DFT-PBE run on TiW2HfSi4 [Pmm2] (remark: doubtful: it includes the strain energy of another functional's geometry) finished: formation energy per atom = -0.2 eV/atom
DFT-PBE run on AuIn [P4/mmm] finished: volume = 21 Å³ per atom
rSCAN run on VN (vanadium(III) nitride) [Fm3̄m, No. 225], constrained to the NbN lattice finished: net magnetization = 0.9 μB/atom
revTPSS run on Ru₂NbTi [P4/mmm, No. 123], +3.6% [110]/[001] shear strain finished: DOS within ~0.2 eV of E_F = 0.773 states/eV per atom, mean magnitude of the group velocity on the Fermi surface = 3.289 10⁵ m/s
PET-OMat-S (machine-learned potential) run on ZrVC2 [P4/mmm] finished: lowest zone-centre optic mode frequency (negative when imaginary) = 203.3 1/cm
DFT-PBEsol run on Co₃Nb₂Ta [P4/mmm, No. 123], AFM stacking of FM (110) layers finished: net magnetization = 0.0 μB/atom
DFT-r2SCAN run on Tl₂ClI [P4/mmm, No. 123] finished: stiffness matrix element C13 = 5.96 GPa, stiffness matrix element C33 = 41.58 GPa, stiffness matrix element C44 = 2.32 GPa, Poisson's ratio (Voigt–Reuss–Hill average) = 0.342
HSEsol run on ScCN [C2/m] finished: theoretical bandgap = 1.6 eV
PET-OMAD-S (machine-learned potential) run on Cd₇S₆Se [R3m, No. 160], (0001) in-plane biaxial strain of -1% finished: elastic strain energy = 1.513 meV atom⁻¹, average in-plane normal stress (+ tensile, − compressive) = -0.958 GPa
rigid-ion Morse (force field) run on Zn₃MgO₄ [Pmm2, No. 25], (001) in-plane biaxial strain of -2% (remark: without LO-TO splitting) finished: top zone-centre optical mode = 648 1/cm
DFT-PBEsol run on AgLiCl₂ [Pmn2₁, No. 31] finished: formation energy per atom = -1.1 eV/atom
DFT-PBEsol run on TaTiGe₂ [Pmm2, No. 25] finished: formation energy per atom = -0.4 eV/atom
DFT-PBE run on rock-salt InN [Fm-3m] finished: mass density = 8.199 g/cm³, average nearest-neighbour interatomic distance = 2.354 Å, unit-cell edge length a = 4.708 Å, average distance from the In site to its 6 nearest neighbors = 2.354 Å [measured: InN (P63mc): density = 6.88 g/cm³]
DFT-PBEsol run on GeZr₃O₈ [Pmmm, No. 47] (remark: doubtful) finished: conduction-band effective mass = 0.98 m₀
DFT-PBEsol run on AuCuO₂ [R3̄m, No. 166], at p = 6 GPa (remark: doubtful: the run may have ended in a false, metastable or unconverged electronic or spin state) finished: DOS within ~0.2 eV of E_F = 0.845 states/eV per atom, mean magnitude of the group velocity on the Fermi surface = 2.862 10⁵ m/s, maximum site-projected spin moment = 0.000 Bohr magnetons
GLLB-SC run on Pb2P2O7 [P21/c] finished: theoretical minimum direct energy gap = 6.476 eV
DFT-PBE run on Al₂GaInO₆ [R3, No. 146] (remark: doubtful) finished: harmonic average of the effective mass of holes over crystal directions = 2.056 m₀
DFT-r2SCAN run on Th₂SbPTe₂ [P4̄m2, No. 115] finished: volume = 28 Å³ per atom
PET-OMat-S (machine-learned potential) run on ZnNiLa₂Sb₄ [P4̄m2, No. 115], at p = 4 GPa finished: volume = 24 Å³ per atom
DFT-PBEsol run on Ti₂TaHfSi₄ [Pm, No. 6] finished: formation energy per atom = -0.8 eV/atom
PET-OMAD-S (machine-learned potential) run on HfZrTi2O8 [Pm], +1% uniaxial strain along [001] finished: elastic strain energy = 0.217 meV atom⁻¹, tension-positive uniaxial stress = 0.370 GPa
RPBE run on fcc cobalt metal finished: stiffness matrix element C12 = 156.1 GPa, stiffness matrix element C44 = 133.6 GPa, maximum site-projected spin moment = 1.696 Bohr magnetons, Poisson's ratio (Voigt–Reuss–Hill average) = 0.290, aggregate compressional wave velocity V_P = 6.038 km s⁻¹, transverse acoustic velocity v_T in polycrystalline form = 3.281 km s⁻¹ [measured: C12 = 160 GPa (298 K), C44 = 92 GPa (298 K), Poisson's ratio = 0.337 (β (fcc), 298 K); Co (P63/mmc): longitudinal speed of sound = 5.88 km/s (293 K), transverse speed of sound = 3000 m/s; Co (cubic close-packed (fcc), nanocrystalline, Fm-3m): ordered moment = 1.8 μB (film, 21.6 nm, for Co, 300 K, SQUID magnetometry)]
DFT-PBE run on BiInSe3, sheet, +1.6% biaxial strain in its plane finished: lowest zone-centre optic mode frequency (negative when imaginary) = 24.02 1/cm
DFT-PBEsol run on AlInCu₂O₄ [C2/m, No. 12], +1.5% [001]/[010] shear strain finished: elastic strain energy = 0.615 meV atom⁻¹, shearing stress = 1.116 GPa